Simulation summary

When NiRh$_{2}$ [Immm, no. 71] is calculated with r²SCAN, the max. atomic moment is 0.82 μ_B, the saturation magnetization is 0.51 T, the absolute spin polarisation at the Fermi level is 21 % and the min(E$_{non}$-FM) − E$_{FM}$ is 6 meV per magnetic atom.
We ran r2SCAN+U on CoO (cobalt(II) oxide) [P4$_{2}$/mmc, no. 131] and found that its max. atomic moment is 2.55 μ_B, its saturation magnetization is 0.00 T and its min(E$_{non}$-FM) − E$_{FM}$ is -69.9 meV per magnetic atom. In experiments on CoO (Fm-3m), the ordered moment is 3.8 μB (for Co, bulk).
When EuGeO3 [Pm-3m] is calculated with r²SCAN (remark: the magnetic order is undecided), the max. atomic moment is 6.69 μ_B, the saturation magnetization is 1.41 T, the absolute spin polarisation at the Fermi level is 96 % and the min(E$_{non}$-FM) − E$_{FM}$ is 3 meV per magnetic atom.
We ran r2SCAN+rVV10 on OsTcI$_{4}$Cl$_{2}$ [C2/m, no. 12] and found that its max. atomic moment is 1.73 μ_B, its saturation magnetization is 0.00 T and its min(E$_{non}$-FM) − E$_{FM}$ is -44 meV per magnetic atom.
When La$_{2}$MnTcO$_{6}$ [P2$_{1}$/c, no. 14] is calculated with r2SCAN+U, the max. atomic moment is 4.14 μ_B, the saturation magnetization is 0.18 T and the min(E$_{non}$-FM) − E$_{FM}$ is -77 meV per magnetic atom.
We ran r2SCAN+U on Cr$_{2}$(HF$_{2}$)F$_{5}$ [Aem2, no. 39] and found that its max. atomic moment is 2.39 μ_B, its saturation magnetization is 0.00 T and its min(E$_{non}$-FM) − E$_{FM}$ is -15 meV per magnetic atom.
When PtRhO$_{4}$ [Cmmm, no. 65] is calculated with r²SCAN (remark: the magnetic order is undecided), the max. atomic moment is 0.32 μ_B, the saturation magnetization is 0.16 T, the absolute spin polarisation at the Fermi level is 50 % and the min(E$_{non}$-FM) − E$_{FM}$ is 0.0 meV per magnetic atom.
When GaAl$_{2}$CrO$_{6}$ [Cm, no. 8] is calculated with r2SCAN+U, the max. atomic moment is 2.40 μ_B, the saturation magnetization is 0.00 T and the min(E$_{non}$-FM) − E$_{FM}$ is -10 meV per magnetic atom.
When MnS$_{2}$ (manganese disulfide) [R$\bar{3}$m, no. 166] is calculated with r2SCAN+rVV10, the max. atomic moment is 3.00 μ_B, the saturation magnetization is 0.00 T and the min(E$_{non}$-FM) − E$_{FM}$ is -1.8 meV per magnetic atom. As measured, MnS2 (Pa-3) has an ordered moment of 5 μB (for Mn, 4.2 K).
When TlVMoCl$_{6}$ [P3m1, no. 156] is calculated with r2SCAN+U, the max. atomic moment is 2.52 μ_B and the saturation magnetization is 0.26 T.
We ran r2SCAN+U on FeIn2O4 [I41/amd] and found that its max. atomic moment is 3.41 μ_B, its saturation magnetization is 0.00 T and its min(E$_{non}$-FM) − E$_{FM}$ is -6 meV per magnetic atom.
We ran r2SCAN+U+rVV10 on WMoBr6 [P-31m] and found that its max. atomic moment is 2.23 μ_B and its saturation magnetization is 0.00 T.
We ran GGA-PBE on CsLi$_{2}$GdI$_{6}$ [R$\bar{3}$, no. 148] and found that its max. atomic moment is 6.91 μ_B, its saturation magnetization is 0.17 T and its min(E$_{non}$-FM) − E$_{FM}$ is 0.0 meV per magnetic atom.
We ran r2SCAN+U on Cs$_{2}$CoO$_{3}$ [Cmcm, no. 63] and found that its max. atomic moment is 2.84 μ_B, its saturation magnetization is 0.00 T and its min(E$_{non}$-FM) − E$_{FM}$ is -295.7 meV per magnetic atom.
When FeTiN$_{2}$ [P6$_{3}$/mmc, no. 194] is calculated with r²SCAN, the max. atomic moment is 3.46 μ_B, the saturation magnetization is 0.00 T and the min(E$_{non}$-FM) − E$_{FM}$ is -61 meV per magnetic atom.
We ran GGA-PBE on Ni$_{8}$As [I4/mmm, no. 139] and found that its max. atomic moment is 0.41 μ_B, its saturation magnetization is 0.31 T, its absolute spin polarisation at the Fermi level is 54 % and its min(E$_{non}$-FM) − E$_{FM}$ is 10 meV per magnetic atom.
We ran r2SCAN+U on HeCoF3 [I41/amd] and found that its max. atomic moment is 3.15 μ_B, its saturation magnetization is 0.00 T and its min(E$_{non}$-FM) − E$_{FM}$ is -103 meV per magnetic atom.
When Na$_{2}$MnOF$_{4}$ [Immm, no. 71] is calculated with r2SCAN+U, the max. atomic moment is 2.34 μ_B, the saturation magnetization is 0.00 T and the min(E$_{non}$-FM) − E$_{FM}$ is -126 meV per magnetic atom.
We ran r²SCAN on Ba$_{2}$AgTeO$_{6}$ [I4/m, no. 87] and found that its max. atomic moment is 0.40 μ_B and its saturation magnetization is 0.00 T.
When Cs$_{2}$CrTiCl$_{6}$ [C2, no. 5] is calculated with r2SCAN+U, the max. atomic moment is 3.42 μ_B, the saturation magnetization is 0.00 T and the min(E$_{non}$-FM) − E$_{FM}$ is -78 meV per magnetic atom.
When SrV$_{2}$F$_{6}$ [C2/m, no. 12] is calculated with r²SCAN, the max. atomic moment is 2.22 μ_B, the saturation magnetization is 0.00 T and the min(E$_{non}$-FM) − E$_{FM}$ is -30 meV per magnetic atom.
When LaEuO$_{2}$I$_{2}$ [Pmma, no. 51] is calculated with r²SCAN, the max. atomic moment is 6.04 μ_B and the absolute spin polarisation at the Fermi level is 87 %.
When CaFeO3 [Pnma] is calculated with GGA-PBE, the max. atomic moment is 2.63 μ_B, the saturation magnetization is 0.74 T, the absolute spin polarisation at the Fermi level is 24 % and the min(E$_{non}$-FM) − E$_{FM}$ is 25 meV per magnetic atom. As measured, CaFeO3 (Pnma) has an ordered moment of 3.5 μB (for Fe, the larger of two Fe moments, in a spiral model, at 15 K, by neutron diffraction, on a powder).
We ran r2SCAN+U on KCrSn$_{2}$O$_{6}$ [P2/m, no. 10] (remark: the magnetic order is undecided) and found that its max. atomic moment is 2.48 μ_B, its saturation magnetization is 0.00 T and its min(E$_{non}$-FM) − E$_{FM}$ is 0.0 meV per magnetic atom.
We ran r²SCAN on Lu$_{2}$CoAl$_{3}$ [P6$_{3}$/mmc, no. 194] and found that its max. atomic moment is 1.11 μ_B, its saturation magnetization is 0.00 T, its absolute spin polarisation at the Fermi level is 0.0 % and its min(E$_{non}$-FM) − E$_{FM}$ is -21 meV per magnetic atom.
We ran r²SCAN on BaSrMn$_{2}$P$_{4}$ [Amm2, no. 38] and found that its max. atomic moment is 3.75 μ_B, its saturation magnetization is 0.00 T, its absolute spin polarisation at the Fermi level is 0.0 % and its min(E$_{non}$-FM) − E$_{FM}$ is -496 meV per magnetic atom.
We ran r2SCAN+U on Mn$_{3}$HF$_{5}$ [I4$_{1}$md, no. 109] and found that its max. atomic moment is 4.25 μ_B, its saturation magnetization is 0.00 T and its min(E$_{non}$-FM) − E$_{FM}$ is -26 meV per magnetic atom.
When CrSCl (chromium sulfide chloride) [Pmma, no. 51] is calculated with r2SCAN+rVV10, the max. atomic moment is 2.60 μ_B, the saturation magnetization is 0.00 T and the min(E$_{non}$-FM) − E$_{FM}$ is -136 meV per magnetic atom.
We ran r²SCAN on B6Co12Tb [#166] (remark: 4f moments left out) and found that its max. atomic moment is 1.35 μ_B, its saturation magnetization is 0.60 T, its absolute spin polarisation at the Fermi level is 30 % and its min(E$_{non}$-FM) − E$_{FM}$ is 46 meV per magnetic atom. When it is measured, the saturation moment per atom is 0.168 μB (4 K, at 2 T).
We ran r²SCAN on Ba5PtGa5 [P-6m2] and found that its max. atomic moment is 0.07 μ_B, its saturation magnetization is 0.03 T and its absolute spin polarisation at the Fermi level is 24 %.
When MnMo$_{2}$O$_{4}$ [R$\bar{3}$m, no. 166] is calculated with r2SCAN+U (remark: the magnetic order is undecided), the max. atomic moment is 4.06 μ_B.
When Tl$_{2}$NiMnCl$_{6}$ [P4/mmm, no. 123] is calculated with r2SCAN+U+rVV10, the max. atomic moment is 4.38 μ_B, the saturation magnetization is 0.00 T and the min(E$_{non}$-FM) − E$_{FM}$ is -98 meV per magnetic atom.